{"formula": "rubidium aluminate (RbAlO₂)", "sg": "Fd3̄m, #227", "xc": "r2SCAN", "ion-clamped dielectric constant": 2.66, "wavenumber of the softest optical phonon [cm⁻¹]": -130, "highest zone-centre vibrational frequency including the LO shift [cm⁻¹]": 991}
{"formula": "LiAgTe", "sg": "P4/nmm, #129", "xc": "r2SCAN+rVV10", "net magnetic moment μ [μB per atom]": 0.0}
{"formula": "NaGaCl4", "sg": "I-4", "xc": "r2SCAN+rVV10", "average volume per atom [Å3/atom]": 28}
{"formula": "Nb₂CS", "sg": "R3m, #160", "xc": "r2SCAN", "theoretical bandgap [eV]": 0.0, "observed": "Nb2CS (P63/mmc): band gap = 0 eV (a metal, no gap)"}
{"formula": "Tc₃C", "sg": "R3̄m, #166", "xc": "r2SCAN", "mass per unit volume [g/cm^3]": 10.48, "cohesive energy [eV atom⁻¹]": 6.50, "electronic density of states at the Fermi level N(E_F) [per eV per atom]": 0.669}
{"formula": "Gd₃B₂N₃", "sg": "Cmmm, #65", "xc": "PBEsol, quasi-harmonic to first order", "average linear thermal expansion coefficient from 300 to 1000 K calculated with PBEsol [10⁻⁶/K]": 9.4, "α_L (directional mean, 300 K, PBEsol) [10⁻⁶/K]": 8.1, "PBEsol Grüneisen parameter γ at 300 K": 1.59, "(∂P/∂T)_V at 300 K from PBEsol [MPa/K]": 3.98}
{"formula": "BaAu₂", "sg": "P6/mmm, #191", "xc": "r2SCAN", "average volume per atom [Å3/atom]": 28, "observed": "volume = 27.44 Å³/atom (diffraction)"}
{"formula": "KBaAlF6", "sg": "F-43m", "case": "temperature: 300", "xc": "Boltzmann equation in PET-MAD, on a structure that the potential relaxed and DFT didn't", "ratio of coherences' conductivity κ_C to total lattice thermal conductivity at 300 K (Boltzmann equation, machine-learned force field) [%]": 11, "four-phonon scattering fraction for heat-carrying phonons at 300 K (BTE, MLIP) [%]": 20, "κ-weighted median phonon MFP (MLIP, BTE, 300 K) [nm]": 10.7}
{"formula": "Rb₂H₂TeSe", "sg": "Pmc2₁, #26", "xc": "DD-RSH-CAM with spin-orbit coupling", "theoretical minimum direct energy gap less the fundamental gap with the dielectric-dependent range-separated hybrid DD-RSH-CAM [eV]": 0.00}
{"formula": "MgPdF4", "sg": "I4/mcm", "xc": "r2SCAN", "net magnetic moment μ [μB per atom]": 0.0}
{"formula": "AlSiTe₃", "sg": "P3̄1m, #162", "xc": "r2SCAN+rVV10", "average volume per atom [Å3/atom]": 29}
{"formula": "ZrSi2-type LuGe₂", "xc": "r2SCAN+rVV10", "average volume per atom [Å3/atom]": 20}
{"formula": "SrPt₃Tl₂", "sg": "P6/mmm, #191", "xc": "r2SCAN", "ΔE_f [eV atom⁻¹]": -0.4}
{"formula": "K₆CdO₄", "sg": "P6₃mc, #186", "xc": "an independent-particle absorption spectrum (r2SCAN, shifted to HSE06's gap)", "Δn(589 nm)": 0.009, "index of refraction at 589 nm": 1.82, "theoretical absorption onset offset E_onset − E_g [eV]": 0.02}
{"formula": "Rb₂TaNbO₆", "sg": "Ima2, #46", "xc": "r2SCAN", "ΔE_f [eV atom⁻¹]": -2.8}
{"formula": "vacancy-ordered double perovskite cesium hexachlorotitanate", "xc": "r2SCAN+rVV10", "net magnetic moment μ [μB per atom]": 0.0}